Simulation summary

| Compound | Space group | System | Functional | Remark | Result | experiment |
|---|---|---|---|---|---|---|
| Nd2Cu2Hg | Cmmm | - | r²SCAN | - | density 9.04 g/cm³; energy above competing phases 6 meV/atom; states at Fermi level 0.81 per eV per atom | - |
| ordered Mg0.2Zn0.8Se | I-4 | - | r2SCAN+rVV10 | - | energy of formation -0.94 eV per atom | - |
| BaGdCo2O5 | P4/mmm | - | r2SCAN, with independent particles | - | film's extinction coefficient k at 193 nm 0.59; film's refractive index n at 193 nm 2.10; thickness for an optical density of 3 at 193 nm 178 nm | - |
| NaAuTe | P63/mmc | (11-24) surface | r2SCAN+rVV10 | - | surface energy 0.35 J/m² | - |
| CuIn3P2Te2 | P-4m2 | - | r²SCAN | - | shear modulus 27 GPa; Young's modulus 70 GPa | - |
| LiSc4Ni3 | I4/mmm | - | r2SCAN, from the Fermi surface | - | mean plasma frequency 3.71 eV | - |
| Ba2Rh2Sn | C2/c | - | r2SCAN+rVV10 | - | spin polarisation of the current, negative for the minority spin 0.00 %; root-mean-square Fermi velocity 3.33 10⁵ m/s; lowest plasma frequency of any direction 1.92 eV; resistivity times mean free path 27.4 10⁻¹⁶ Ω m²; resistivity times mean free path, along the best axis 16.3 10⁻¹⁶ Ω m²; resistivity times mean free path, along the worst axis 47.4 10⁻¹⁶ Ω m² | - |
| Ba3CaGa3 | P63/mmc | - | r²SCAN | - | root-mean-square Fermi velocity 2.68 10⁵ m/s; plasma frequency along a 1.89 eV; plasma frequency along b 1.89 eV; plasma frequency along c 1.66 eV | - |
| Ba4Nb2O9 | P-62m | (10-11) surface | r²SCAN | - | surface energy 0.69 J/m² | - |
| La2ReO5 | I4/m | - | Boltzmann equation in r2SCAN | - | share of the lattice thermal conductivity that is tunnelling between modes at 300 K by the Boltzmann equation in r2SCAN 6.56 %; ratio of the best direction's lattice thermal conductivity to the worst's at 300 K by the Boltzmann equation in r2SCAN 1.03; lattice thermal conductivity in its worst direction at 300 K by the Boltzmann equation in r2SCAN 6.05 W/(m K); mean width of the phonons, as a share of their frequency, at 300 K by the Boltzmann equation in r2SCAN 2.70 %; mean lattice thermal conductivity in r2SCAN at 300 K 6.12 W/(m K) | - |
| Fe5Co | P4/mmm | (201) surface | r²SCAN | - | work function 3.87 eV | - |
| La9Co2Pb3 | P-3m1 | (01-12) surface, without spin polarization | r²SCAN | - | work function 2.41 eV | - |
| Zn4In2O7 | P63/mmc | - | r²SCAN | - | shear modulus 48 GPa; Young's modulus 130 GPa | - |
| Mg2PN3 | Cmc21 | - | r2SCAN+rVV10 | - | lattice thermal conductivity along a at 300 K by the Boltzmann equation in r2SCAN 22.89 W/(m K); lattice thermal conductivity along b at 300 K by the Boltzmann equation in r2SCAN 29.30 W/(m K); lattice thermal conductivity along c at 300 K by the Boltzmann equation in r2SCAN 32.26 W/(m K); free path beyond which half of the heat is carried at 300 K by the Boltzmann equation in r2SCAN 111.3 nm; mean lattice thermal conductivity with one isotope of each element at 300 K by the Boltzmann equation in r2SCAN 28.86 W/(m K); share of the heat-carrying phonons' scattering that is by four-phonon collisions at 300 K by the Boltzmann equation in r2SCAN 5.9 % | - |
| TiTa | P21/m | - | r²SCAN | - | largest atomic moment 0.32 μB; magnetisation 0.01 T; size of the spin polarisation at Fermi level 7 % | - |
| NaTi2O4 | Pnma | - | r²SCAN | the magnetic order is undecided | largest atomic moment 0.36 μB; magnetisation 0.16 T; size of the spin polarisation at Fermi level 100 %; lead of parallel spins over the best other order 3 meV per magnetic atom | - |
| MnGaAl2 | I4/mmm | (101) surface | r²SCAN | - | surface energy 1.19 J/m² | - |
| Bi2FeO6 | P312 | - | Meep, on r2SCAN+U | - | wire-grid extinction ratio at 365 nm 13.1 dB; wire-grid transmittance at 365 nm 72 % | - |
| monoclinic ZrO2 | P21/c | - | r2SCAN+rVV10 | - | net moment 0.00 μB per atom | - |
| Pb2YSbO6 | C2/c | - | r²SCAN | - | density 8.28 g/cm³; energy above competing phases 12 meV/atom; cohesive energy 5.00 eV/atom | - |
| Rb2Mg2S3 | C2/m | - | strained cells' levels (r2SCAN, without spin-orbit coupling) | - | holes' deformation potential 2.4 eV | - |
| emplectite (BiCuS2) | - | - | r²SCAN | - | volume 22.0 Å³ per atom | volume 21.85 Å³/atom (diffraction) |
| Bi3W2SbO12 | P1 | - | r²SCAN | - | bulk modulus 55 GPa | - |
| Ti2Pt | Fd-3m | - | r²SCAN | - | energy of formation -0.75 eV per atom | - |